First-principles data

1. P4W5 in I4/m: r²SCAN volume 15.7 Å³ per atom
2. BaFeNiO5Y in P4mm: HSE (remark: doubtful) largest spin moment on one atom 4.126 μB
3. PbSn2S3 in P-3m1, -0.75% uniaxial strain along [1-100]: MACE-MPA-0 (machine-learned potential) energy relative to the unstrained cell 0.190 meV/atom, uniaxial stress, positive in tension -0.315 GPa
4. CrCo2PdN in P4/mmm: GGA-PBEsol density of states within about 0.2 eV of the Fermi level 1.135 states/eV per atom, spin polarisation near the Fermi level 4.77 %, largest spin moment on one atom 1.686 μB, magnetocrystalline anisotropy (positive for an easy axis) -0.051 meV/atom, magnetocrystalline anisotropy per volume (positive for an easy axis) -0.761 MJ/m³, orbital moment of the most magnetic element 0.025 μB
5. LiScPdGe in P-43m: r²SCAN computed band gap 0.00 eV
6. AsCa4ClSe2 in I4/mmm: GGA-PBEsol shear modulus (Hill average) 30.76 GPa, Young's modulus (Hill average) 75.52 GPa, elastic constant C11 114.1 GPa, elastic constant C12 17.97 GPa, elastic constant C13 18.00 GPa
7. CoMn in P-3m1: HSE (remark: doubtful) volume 13.3 Å³ per atom
8. Ni5Sc4Zr in P4/mmm: SG4 volume 15.5 Å³ per atom
9. Pt2Ge3 in P63/mmc: PET-OMat-S (machine-learned potential) elastic constant C11 155.5 GPa, elastic constant C12 102.6 GPa, elastic constant C13 85.19 GPa, elastic constant C33 220.9 GPa, elastic constant C44 -19.37 GPa
10. AlF5Na2 in Immm: PET-MAD-S 1.6 (machine-learned potential) (remark: without LO-TO splitting) highest zone-center phonon 655 cm⁻¹
11. CCuMnSc2 in P4/mmm: PET-OMat-S (machine-learned potential) (remark: not the ground state) shear modulus (Hill average) 67.82 GPa, Young's modulus (Hill average) 168.2 GPa, elastic constant C11 238.5 GPa, elastic constant C12 31.39 GPa, elastic constant C13 32.88 GPa, elastic constant C33 305.7 GPa
12. Al8AsN2P4Sb in Amm2, -0.75% [001] uniaxial strain: r²SCAN volume 18.5 Å³ per atom
13. Fe5Ni4Si3 in Imm2, Imm2 ordering, 50% unlike pairs: GGA-PBEsol volume 10.6 Å³ per atom
14. K4HgP2 in R-3m, +0.5% biaxial strain in the (11-20) plane: GGA-PBEsol volume 35.1 Å³ per atom; vs observed: unstrained K4HgP2 (R-3m): volume 35.78 Å³/atom (diffraction)
15. BaCa2NP in P4/mmm, on the lattice of SrCa2NP: r²SCAN density of states within about 0.2 eV of the Fermi level 0.093 states/eV per atom
16. GeSSe in P2: HSE06+D3(BJ) formation energy -0.36 eV per atom
17. Al2MoRh3 in P4/mmm: GGA-PBEsol bulk modulus 240 GPa
18. Cu2CoSnS4 in Fmm2, -2% uniaxial strain along [010]: MACE-MPA-0 (machine-learned potential) energy relative to the unstrained cell 1.644 meV/atom, uniaxial stress, positive in tension -1.320 GPa
19. C12H14MnN4O14 in P-1, at 0.5 GPa: r2SCAN+rVV10 (remark: without LO-TO splitting) highest zone-center phonon 3694 cm⁻¹
20. Co3RuSi8 in Cmmm, at 8 gigapascals: PET-OMat-S (machine-learned potential) volume 12.9 Å³ per atom
21. B2Fe3 in P4/mbm, at 6 gigapascals: r²SCAN magnetic moment 1.34 μB per atom
22. FeGaMnMo in F-43m: vdW-DF-C09 volume 12.3 Å³ per atom
23. KGdSSe in R3m, on the lattice of KLaSSe: GGA-PBEsol magnetic moment 1.75 μB per atom
24. Cu3K2P2Rb in R-3m: HSE lattice constant a 5.804 Å, lattice constant c 20.12 Å, density 3.532 g/cm³, mean distance to the nearest neighbour 2.704 Å, shortest distance from Cu to its first shell of neighbours 2.253 Å, longest distance from Cu to its first shell of neighbours 2.253 Å
25. C3Ge7 in Cm: GGA-PBEsol volume 15.8 Å³ per atom
26. Ni3AgSn2Sb in Cm, +3% biaxial strain in the (100) plane, other dimensions held: GGA-PBEsol density of states within about 0.2 eV of the Fermi level 0.491 states/eV per atom, energy relative to the unstrained cell 23.19 meV/atom, mean in-plane stress, positive in tension 6.724 GPa
27. Al3Co2Cu4Pt in P3m1: BEEF-vdW (remark: doubtful) volume 14.6 Å³ per atom
28. MnGaSn in I4/mmm, spins alternating (110) planes: MN15-L density of states within about 0.4 eV of the Fermi level 0.444 states/eV per atom, largest spin moment on one atom 3.656 μB
29. AlNbO6Pb2 in Fm-3m, using the Ba2AlNbO6 cell parameters: DSH computed smallest direct gap 4.875 eV
30. AsCu3S4 in P-43m, +2% biaxial strain parallel to (111), zero out-of-plane strain: r²SCAN density of states within about 0.2 eV of the Fermi level 0.334 states/eV per atom, energy relative to the unstrained cell 7.717 meV/atom, mean in-plane stress, positive in tension 3.428 GPa
31. Al3GaP4 in Pmm2, +1.5% (100) biaxial strain: DD-RSH-CAM computed smallest direct gap 2.268 eV
32. D019 MoCo3 in P63/mmc, +1% biaxial strain in the (0001) plane: GGA-PBEsol strain normal to the (0001) plane -0.605 %